Q: What does LDA give for Cd2HgS3SeZn (space group Pm)?
A: The hole effective mass (harmonic mean over directions) is 0.124 m0 and the maximum zone-centre phonon frequency ω_max of the modelled cell is 302.9 cm⁻¹.

Task: estimate the SevenNet-l3i5 (machine-learned potential) result for MgSb2Zn2 (space group P-3m1) (remark: without LO-TO splitting).
Answer: highest Γ-point phonon frequency 138 cm⁻¹

Q: What does GGA-PBEsol give for Ba2BiNbO6 (space group C2/m) (-0.8% axial strain in the [001] direction)?
A: The E_strained − E_unstrained is 0.504 meV per atom and the longitudinal stress in uniaxial tension (+) or compression (−) is -1.310 GPa.

Q: What does SCAN+rVV10 give for S4Se4Sn3Ta (space group P3m1)?
A: The formation enthalpy is -0.53 eV/atom.

Q: What does r²SCAN give for chalcopyrite As2GeZn (-2% axial strain in the [100] direction)?
A: The mean atomic volume is 22.4 Å3/atom.
When unstrained As2GeZn (I-42d) is measured, the volume is 22.40 Å³/atom (diffraction).

Task: estimate the HSE result for ordered Sn0.5Si0.5As (space group I-42d).
Answer: formation enthalpy 0.11 eV/atom

Task: estimate the LDA result for CdCN2 (space group R-3m) (+1.2% shear strain between [11-20] and [1-100]).
Answer: min. optical phonon freq. at Γ (imag. as negative) 199.8 cm⁻¹, direction-averaged optical dielectric constant 4.709 and isotropically averaged refractive index n(λ → ∞) 2.170

Q: What does HISS give for CaGeO3 perovskite (space group Pnma) (-1.5% biaxial strain in the (100) plane)?
A: The calculated minimum vertical band gap is 5.236 eV.

Task: estimate the GGA-PBEsol result for ordered Zn0.5Cd0.5O2 (space group P21/c).
Answer: bulk modulus 137 GPa

Q: What does r²SCAN+SOC give for Ba3CdRh6Zn2 (space group C2/m) (remark: doubtful: it includes the strain energy of another functional's geometry)?
A: The alloy formation enthalpy from the R-3m parent compounds BaRh2Zn and BaRh2Cd is 8.156 meV per atom.

Q: What does rMS-RPBEl give for BaIO6RbSr (space group R3) (remark: doubtful: it includes the strain energy of another functional's geometry)?
A: The formation enthalpy is -1.55 eV/atom.

Q: What does r²SCAN give for AlAs2In3Sb2 (space group C2)?
A: The formation enthalpy is -0.34 eV/atom.

Task: estimate the OFR2 result for TeTi3 (space group Pm-3n).
Answer: mean atomic volume 17.1 Å3/atom

Q: What does SOGGA give for Bi2Cs2K2Zn (space group R-3m)?
A: The Debye temperature ΘD from the average sound velocity is 105.5 K.

Q: What does PET-OMAD-S (machine-learned potential) give for CoRhSi4 (space group P4/mmm)?
A: The bulk modulus is 171 GPa.

Task: estimate the HISS result for HgS4Te2Zn5 (space group R3).
Answer: min. optical phonon freq. at Γ (imag. as negative) 44.98 cm⁻¹

Task: estimate the MS-PBEl result for AgCuHf2 (space group P4mm).
Answer: mean density of states in a window of roughly ±0.2 eV centred on EF 0.532 states/eV per atom and mean Fermi speed 4.871 10⁵ m/s

Q: What does r²SCAN+D3(BJ) give for 3R-InSe?
A: The a is 4.023 Å, the unit cell dimension c is 25.32 Å, the density ρ is 5.441 g/cm^3, the mean NN distance is 2.644 Å and the minimum In–neighbor distance d_min is 2.644 Å.
In experiments on it, a = 4.002, c = 24.961 Å (γ, single crystal) and the density is 5.59 g/cm³ (rhombohedral).

Task: estimate the PET-OMat-S (machine-learned potential) result for HgSe3Te2Zn4 (space group Imm2).
Answer: min. optical phonon freq. at Γ (imag. as negative) 22.44 cm⁻¹, average lattice thermal conductivity at 300 K 2.003 W m-1 K-1 and average lattice thermal conductivity of the isotopically pure crystal at 300 K 2.041 W m-1 K-1

Q: What does r²SCAN give for MgNScY2 (space group P4/mmm)?
A: The formation enthalpy is -0.88 eV/atom.

Q: What does SG4 give for A15 Mo3Pt?
A: The formation enthalpy is -0.12 eV/atom.

Q: What does GGA-PBEsol give for RbCdLaF6 (space group P312)?
A: The calculated band gap is 5.11 eV.

Q: What does HSE give for Ba2CaPbS4 (space group P2/m) (remark: doubtful)?
A: The hole effective mass (harmonic mean over directions) is 0.562 m0.

Task: estimate the PBEsol+DMFT result for BaSrCaFeO5 (space group Imm2) (at 4 GPa).
Answer: highest long-lived on-site d-electron moment in the paramagnetic (PM) phase 2.370 μ_B and maximum instantaneous local moment of a d shell 2.651 μ_B